formula & space group & system & theory & lowest direct r2SCAN+G0W0 bandgap [eV] & direct QP gap minus fundamental QP gap (G_0W_0 from r2SCAN) [eV] & observed \\
\hline
MgAl2S4 & Pc & start: r²SCAN & G0W0 from r²SCAN & 5.80 & 0.00 & MgAl2S4 (Pnma): band gap 4.33 eV (single crystal, 13 K, optical absorption) \\